DFT results

## CaCd₂Cs₂O₄ (space group C2/m)
r2SCAN meta-GGA results
lattice parameter a: 13.70 Å
b-axis length: 3.761 Å
cell parameter along the c axis: 9.518 Å

## Ga₂Ge₃N₈Zn₃ (space group Cmm2), indium substitutional on germanium (site 2 of 2), 1 in every 6 substituted
r2SCAN meta-GGA results
average DOS within approximately ±0.4 eV of the Fermi level: 0.131 states/eV per atom

## BaO₃Ti (space group C222₁)
r2SCANh results
computed maximum bandgap in the neighbourhood of the Fermi energy: 3.355 eV
computed occupied-unoccupied gap: 3.355 eV
experiment: BaO3Ti (perovskite, P4mm): band gap 3.3 eV (approximate)

## (100) Al₂As₂InSb surface (space group I4̄m2), 10.6 Å thin film
HSE06 hybrid DFT results
E_vac − E_VBM: 5.28 eV

## GaMo₄Se₈ (space group I4̄m2), tellurium substitutional on selenium (3-fold site), 1 in every 16 substituted
DFT (PBEsol) results
remark: doubtful: the cells may differ in a second way, such as a distortion that only some of them made, so their differences needn't come from the stated change
substitution energy E_sub: 0.89 eV

## AuBa₄PSTe (space group Pm)
r2SCAN0 results
computed VBM–CBM gap: 1.74 eV

## scheelite-type CaMoO₄
DFT-LDA results
computed maximum bandgap in the neighbourhood of the Fermi energy: 3.348 eV
computed occupied-unoccupied gap: 3.348 eV
experiment: band gap 4.5 eV (tetragonal scheelite, single crystal, optical absorption)

## (100) CoPtW₂ surface (space group I4/mmm), 5.6 Å thin film
EV93 results
work function Φ: 3.97 eV

## Ni2SiO4 (space group Fd-3m), As substituting for Si, 1 in 8
r2SCAN meta-GGA results
computed maximum bandgap in the neighbourhood of the Fermi energy: 1.037 eV
computed occupied-unoccupied gap: 0.687 eV

## Cr₂GaSe₄ (space group Fd3̄m), neutral argon interstitial, relative to the pure elements, supercell of 28 atoms
vdW-DF2 results
remark: doubtful: it includes the strain energy of another functional's geometry
ΔEf: 3.82 eV

## K3InBr4 (space group I4/mmm), neutral In vacancy, 32-atom cell, from the pure elements
DFT (PBEsol) results
ΔEf: 0.61 eV

## BaBi₂Pd₄ (space group P4₂/mnm)
r2SCAN+rVV10+SOC results
average DOS within approximately ±0.4 eV of the Fermi level: 0.538 states/eV per atom

## AgAl₂Cu₈Pt (space group P1)
HSEsol results
average DOS within approximately ±0.4 eV of the Fermi level: 0.220 states/eV per atom

## AlAs₂In₅Sb₄ (space group P1)
HISS results
computed maximum bandgap in the neighbourhood of the Fermi energy: 0.481 eV
computed occupied-unoccupied gap: 0.481 eV

## GeMn₃Ta₂ (space group R3̄m), molybdenum substitutional on tantalum, 1 in every 8 substituted
optB86b-vdW results
average DOS within approximately ±0.4 eV of the Fermi level: 1.004 states/eV per atom
spin polarisation in the vicinity of the Fermi level: 44.24 %
net magnetic moment of the simulation cell (spin only): 13.11 Bohr magnetons
maximum local spin moment: 1.235 Bohr magnetons

## CaSn₁₀Sr₅ (space group Amm2)
LAK results
average DOS within approximately ±0.4 eV of the Fermi level: 0.371 states/eV per atom

## FO₃ScSr₂ (space group P4/nmm), neutral strontium vacancy (22-fold site), relative to the pure elements, supercell of 28 atoms
r2SCAN meta-GGA results
ΔEf: 9.28 eV

## BaAg2InSe4 (space group I-42m), neutral Ba vacancy, 32-atom cell, from the pure elements
DFT (PBEsol) results
ΔEf: 6.00 eV

## Mg7Zn (space group P-6m2), neutral Zn vacancy, 48-atom cell, Zn-rich
rVV10 results
remark: doubtful: it includes the strain energy of another functional's geometry
ΔEf: 1.01 eV

## LaAg2Sn2 (space group I4/mmm), neutral Sn-on-Ag antisite, 25-atom cell
DFT (PBEsol) results
average DOS within approximately ±0.4 eV of the Fermi level: 0.391 states/eV per atom

## O₃OsPb (space group I4₁/amd), neutral lead vacancy, relative to the pure elements, supercell of 40 atoms
r2SCAN+SOC results
remark: doubtful: it includes the strain energy of another functional's geometry
ΔEf: 0.85 eV

## Ta3Nb3S8 (space group Pm)
rMS-RPBEl results
average DOS within approximately ±0.4 eV of the Fermi level: 0.415 states/eV per atom

## (001) O₆Rh₂W surface (space group P4₂/mnm), 13.5 Å thin film
rMS-RPBEl results
remark: doubtful: it includes the strain energy of another functional's geometry
E_surf: 1.27 J m⁻²

## Si₄Ti₅Zr₃ (space group Pm)
PET-OMat-S (machine-learned potential) results
modulus of rigidity (Hill average): 86.32 GPa
Young's modulus E in the Hill approximation: 212.0 GPa
ω_max(Γ) of the simulation cell: 390.2 cm⁻¹
mixing enthalpy with respect to I4/mcm Zr₂Si and I4/mcm Ti₂Si: 47.45 meV/atom
Voigt-Reuss-Hill Poisson ratio ν_VRH: 0.228
polycrystalline P-wave velocity: 6.971 km s⁻¹